{"formula": "monoclinic TiSe₂O₆", "sg": "P2₁/c, #14", "case": "+1.6% biaxial strain in (001), no Poisson relaxation", "xc": "LDA", "theoretical bandgap [eV]": 2.35}
{"formula": "Zn2SnGeO6", "sg": "R3", "xc": "HSE06@PBE", "theoretical bandgap [eV]": 2.85}
{"formula": "rhombohedral Mg₃ScGaO₆", "sg": "R3m, #160", "case": "under +2.25% shear between [11̄00] and [0001]", "xc": "PBEsol", "theoretical bandgap [eV]": 2.69}
{"formula": "1T-HfSe₂", "case": "-2% (0001) biaxial strain", "expt.": "unstrained HfSe2 (CdI2 type, P-3m1): band gap 1.13 eV (indirect, optical absorption)", "xc": "LDA", "theoretical bandgap [eV]": 0.00}
{"formula": "Ga3AlO6", "sg": "R3", "case": "-3% biaxial strain in the (0001) plane", "expt.": "Al0.5Ga1.5O3 (alloy, monoclinic beta, C2/m): band gap 5.15 eV (film, XPS energy loss onset)", "xc": "HSE06@PBE", "theoretical bandgap [eV]": 5.12}
{"formula": "LiAgIn2Te4", "sg": "I-4", "xc": "r2SCAN+D3(BJ)", "theoretical bandgap [eV]": 1.32}
{"formula": "Cs2PbZnBr6", "sg": "I4/m", "xc": "HSE06@PBE", "theoretical bandgap [eV]": 2.66}
{"formula": "monoclinic HfZrGe₂O₈", "sg": "C2/m, #12", "case": "uniaxial [010] strain of +1.5%", "xc": "HSE06@PBE", "theoretical bandgap [eV]": 3.07}
{"formula": "rhombohedral In₄BP₃Sb₂", "sg": "R3m, #160", "xc": "PBEsol", "theoretical bandgap [eV]": 0.00}
{"formula": "orthorhombic PbHgSSe", "sg": "Pmm2, #25", "case": "at p = 1.5 GPa", "xc": "PBEsol", "theoretical bandgap [eV]": 0.00}
{"formula": "rhombohedral HfZrTi₂N₄", "sg": "R3m, #160", "case": "+3% (0001) biaxial strain", "xc": "r²SCAN", "theoretical bandgap [eV]": 0.00}
{"formula": "orthorhombic GeS", "sg": "Pnma, #62", "case": "uniaxial [001] strain of +2%", "expt.": "unstrained GeS (Pnma): band gap 1.7 eV (approximate value)", "xc": "GW (G0W0 from PBE)", "theoretical bandgap [eV]": 1.50}
{"formula": "orthorhombic RbNbO₃", "sg": "Amm2, #38", "case": "at the lattice parameters of KNbO₃", "xc": "PBE0", "theoretical bandgap [eV]": 3.99}
{"formula": "willemite-II Si₃N₄", "sg": "I4̄3d, #220", "case": "under +1.12% shear between [001] and [110]", "expt.": "unstrained Si3N4 (amorphous): band gap 5.0 eV (298 K)", "xc": "HSE06@PBE", "theoretical bandgap [eV]": 5.45}
{"formula": "orthorhombic TiTaHfAl₉", "sg": "Fmm2, #42", "xc": "revTPSS", "theoretical bandgap [eV]": 0.00}
{"formula": "ZrPtS₂Se₂", "case": "freestanding sheet", "xc": "HSE06@PBE", "theoretical bandgap [eV]": 1.24}